First-principles data

barium pyroarsenate (Ba2As2O7) (C2/c, monoclinic), carriers: electrons by HSE06 with spin-orbit coupling where it matters, over all directions => electron band mass 0.46 mₑ
BaNbO3 (P23) by r2SCAN => ρ 6.05 g/cm3, signed distance to the hull of all other phases (positive above) 191 meV atom⁻¹, cohesive energy 6.32 eV per atom, DOS(E_F) 0.20 per eV per atom
copper metavanadate (CuV2O6) (C2/c, monoclinic) by r2SCAN+U => formation energy -2.0 eV per atom
Ga3CuAc2 (P6/mmm, hexagonal) by r2SCAN => average energy of a set of vacancies 1.64 eV
GeTe3 (P-3m1), (11-20) surface by r2SCAN+rVV10 => surface energy 0.3 J/m²
Al2YLuO6 (Pmc21, orthorhombic) by HSE06 => theoretical minimum direct band gap 7.66 eV, theoretical band-gap energy (incl. SOC) 7.54 eV
MgGaAlO4 (Imma) by HSE06 => theoretical minimum direct band gap 5.81 eV
vacancy-ordered double perovskite cesium tellurium chloride by DD-r2SCANH with spin-orbit coupling => DD-r²SCANH direct–fundamental gap difference E_g,dir − E_g 0.20 eV
CuTl2Pb2 (P4bm) by r2SCAN => volume per atom 27 Å^3/atom
Zn2MgN2 (P-3m1, trigonal) by PBEsol => net spin moment 0.0 μ_B/atom
MgBe2P2O8 (P21/c, monoclinic) by a hybrid's calculation of manganese's light (HSE06 ΔSCF on r2SCAN+U's structure, scaled to measurement) => emission energy E_em of Mn²⁺ 1.49 eV
Bi2Gd3CaNaTe2O13 (C2/m, monoclinic) by r2SCAN => ρ 5.96 g/cm3, signed distance to the hull of all other phases (positive above) 86 meV atom⁻¹, cohesive energy 5.08 eV per atom
RhCrCl6 (R3, rhombohedral) by r2SCAN+U+rVV10 => ρ 3.48 g/cm3
AlRuLiSi (P4mm, tetragonal) by r2SCAN => formation energy -0.5 eV per atom
ZnBe2S3 (Cmc21) by HSE06 => theoretical minimum direct band gap 4.95 eV, ρ 3.11 g/cm3, signed distance to the hull of all other phases (positive above) 17 meV atom⁻¹
Co7Mg4P6 (Im-3m, cubic) by r2SCAN => net spin moment 0.0 μ_B/atom
Bi2OS2 (Cmcm, orthorhombic) by HSE06 => theoretical minimum direct band gap 1.24 eV; vs observed: Bi2OS2 (tetragonal layered, CeOBiS2 type, P4/nmm): band gap = 0.99 eV (powder, diffuse reflectance)
AlAgCu (P2/m, monoclinic) by r2SCAN => formation energy -0.1 eV per atom
Ti31RhSc8N40 (P4/m, tetragonal), NSP calculation by r2SCAN => formation energy -1.9 eV per atom
ZnKCsPH (Cmc21, orthorhombic) by r2SCAN+rVV10 => volume per atom 26 Å^3/atom
Ni14Nb2Ta2TiTe (P-4m2, tetragonal) by r2SCAN => volume per atom 13 Å^3/atom
ZrAl2MgN4 (P-3m1, trigonal) by r2SCAN => formation energy -1.4 eV per atom
ordered MgSn0.5Si0.5N2 (Pc, monoclinic) by r2SCAN => ρ 4.29 g/cm3, signed distance to the hull of all other phases (positive above) 16 meV atom⁻¹, cohesive energy 4.72 eV per atom
Be16Cu4Pt3Ge (P-43m, cubic) by r2SCAN => modulus of rigidity (G) 130 GPa, tensile modulus 308 GPa
In2Sr3O5Cl2 (Cmc21, orthorhombic) by r2SCAN+rVV10 => incompressibility 85 GPa
RhTlGeSeS3 (R-3, rhombohedral) by r2SCAN => formation energy -0.5 eV per atom
YLa2CsTe4 (R-3m, rhombohedral) by r2SCAN+rVV10 => modulus of rigidity (G) 17 GPa, tensile modulus 45 GPa
FeReVSi (F-43m, cubic) by HSE06 => theoretical minimum direct band gap 0.93 eV, theoretical band-gap energy (incl. SOC) 0.51 eV
ThCuTlSeS2 (Cmcm, orthorhombic) by r2SCAN => net spin moment 0.0 μ_B/atom
PbTa3HfB4 (Immm, orthorhombic) by r2SCAN => ρ 13.16 g/cm3, signed distance to the hull of all other phases (positive above) 48 meV atom⁻¹, cohesive energy 7.17 eV per atom, DOS(E_F) 0.22 per eV per atom
Si3CO4 (C2/c, monoclinic) by r2SCAN => formation energy -2.3 eV per atom
Cr5O12 (P213, cubic) by r2SCAN+U => theoretical minimum direct band gap 1.80 eV